crystal	symmetry	system	measured	theory	remark	result
InGaPAs	R3m	(11-20) surface, 8.1 Å film	-	DFT (PBEsol)	-	ionization energy 5.12 eV
chalcopyrite CuGaSe2	I-42d	(110) surface, 6.0 Å film	-	DFT (PBE)	-	γ_surf 0.30 J m-2
Al2Ru	I4/mmm	(100) slab, thickness t = 4.7 Å	bulk Al2Ru (Fddd): band gap = 0.3 eV (polycrystal, 95% dense, Arrhenius fit of resistivity above 500 K)	HSE06 hybrid DFT	-	calculated bandgap 0.00 eV
CuH2	P42/mnm	(100) slab, thickness t = 10.4 Å	-	DFT-LDA	-	electron work function 5.32 eV
AsNbS4	Cm	two-dimensional (2D) nanosheet, number of layers: 2	-	DFT-LDA	doubtful	electron work function 6.04 eV
Si2SnGe	P-4m2	-	-	r2SCAN meta-GGA	-	cell volume per atom 24.2 Å³ per atom
thallium magnesium chloride (TlMgCl3)	P63/mmc	-	-	DFT-LDA	-	hole effective mass (harmonic mean over directions) 1.636 m0
ordered Ta1.5Nb0.5O5	Pm	neutral oxygen vacancy defect (Vac_O) (site 7 of 10), 28-atom supercell, elemental reference states	-	r2SCAN meta-GGA	-	energy of formation 6.06 eV
Cu2GeSe3	Cm	Bi substituting for Ge, 1 in 5	-	DFT (PBE)	-	lattice parameter a 6.963 angstrom; cell length b 11.93 angstrom; length of lattice vector c 4.088 angstrom; ⟨dNN⟩ (dopant site, 4-fold coordination) 2.815 angstrom; change in average atomic volume 2.383 %
Hf3Sb	P63/mmc	(0001) slab, thickness t = 5.2 Å	-	DFT (PBE)	-	γ_surf 1.19 J m-2
ordered Hf0.5Ti0.5Si	P21/m	-	-	DFT (PBEsol)	doubtful: the average over energy may be far from the value at the Fermi level itself, and can even change the other way	density of electronic states g(E) within roughly 0.4 eV on either side of the Fermi level 0.369 states/eV per atom
HgGeSe2	Pmn21	(100) surface, 3.9 Å film	-	PW91	-	electron affinity 5.29 eV